Computed values

r²SCAN+rVV10 run on SeTeV, nanosheet (remark: doubtful) finished: directional harmonic mean hole mass ⟨1/mh*⟩⁻¹ = 0.827 m₀
r²SCAN run on Na3Nb2O9Ta [Amm2, no. 38] finished: enthalpy of formation = -2.72 eV/atom
HSE06@PBE run on BaCaO6Zr2 [Amm2, no. 38], lattice parameters set to BaSrZr2O6 values finished: theoretical smallest valence-to-conduction band gap at the same k-point = 5.629 eV
revPBE run on Al5C6Zr [C2/m, no. 12] finished: density of states within about 0.4 eV of the Fermi energy = 0.522 states/eV per atom
WC run on Cd2Zn2S3Se [P3m1] (remark: doubtful: it includes the strain energy of another functional's geometry) finished: enthalpy of formation = -0.67 eV/atom
PBEsol run on Ca2RuO4 [Cmce], +1.5% uniaxial strain along [010] finished: volume = 12.2 Å^3/atom; vs lab value: unstrained Ca2RuO4 (Pbca): volume 12.69 Å³/atom (diffraction)
PBEsol run on NiSi3Ti2 [C222, no. 21] finished: density of states within about 0.4 eV of the Fermi energy = 0.773 states/eV per atom
PBEsol run on rhodium metal (Rh) [Fm-3m, no. 225], at a pressure of 7.5 GPa finished: volume = 13.2 Å^3/atom; vs lab value: Rh (Fm-3m) at ambient pressure: volume 13.75 Å³/atom (diffraction)
PBEsol run on CrMn2Ni3P3 [Amm2, no. 38] finished: longest center-to-vertex distance in the Mn coordination polyhedron = 2.669 Å
r²SCAN run on gamma′-trinickel aluminide finished: net magnetization = 0.22 Bohr magnetons per atom; vs lab value: saturation moment per atom 0.0575 μB (L12)
HSE06@PBE run on 4H-silicon carbide, initial symmetry P63mc, configuration 2 finished: theoretical smallest valence-to-conduction band gap at the same k-point = 4.421 eV; vs lab value: SiC (cubic, F-43m): smallest direct gap 6.0 eV (300 K)
PBE run on AsBaCa [I4/mmm, no. 139] finished: theoretical band-gap energy = 0.00 eV
PET-MAD-S 1.6 (machine-learned potential) run on simple cubic germanium finished: incompressibility = 71 GPa; vs lab value: Ge (diamond, Fd-3m): bulk modulus 75 GPa (300 K)
r²SCAN run on Mo2CuCo [P3m1] finished: net magnetization = 0.35 Bohr magnetons per atom
PBE+D3(BJ) run on SeTe7W4 [Pm, no. 6] finished: enthalpy of formation = -0.11 eV/atom
PBE run on Pb4SSe3 [P4/mmm, no. 123], -3% [001] uniaxial strain finished: volume = 28.5 Å^3/atom
PBEsol run on rock-salt zirconium nitride [Fm-3m, no. 225] finished: incompressibility = 266 GPa; vs lab value: bulk modulus 248 GPa
r²SCAN run on magnesium germanium nitride (MgGeN2) [R3m, no. 160] (remark: doubtful) finished: average ε∞ = 5.407
PET-OMat-S+D3(BJ) (machine-learned potential) run on F4MgZn [I41/amd, no. 141] finished: volume = 10.5 Å^3/atom
revPBE run on CoRh [P21/m, no. 11], lattice parameters set to CoFe values (remark: doubtful) finished: average vF = 2.130 10⁵ m/s
LDA run on Rb4TiSe4 [P-43m] finished: lowest Γ-point phonon frequency excluding acoustic modes (imaginary reported as negative) = 27.71 1/cm
HSE06@PBE run on Al7GaN8 [P4/mmm, no. 123] finished: theoretical band-gap energy = 4.09 eV
LDA run on AlAs3BiGa3 [Amm2, no. 38] (remark: doubtful: it includes the strain energy of another functional's geometry) finished: enthalpy of formation = -0.21 eV/atom
HSE06@PBE run on ZnSiO3 [Ibam], -0.75% uniaxial strain along [100] finished: theoretical band-gap energy = 5.46 eV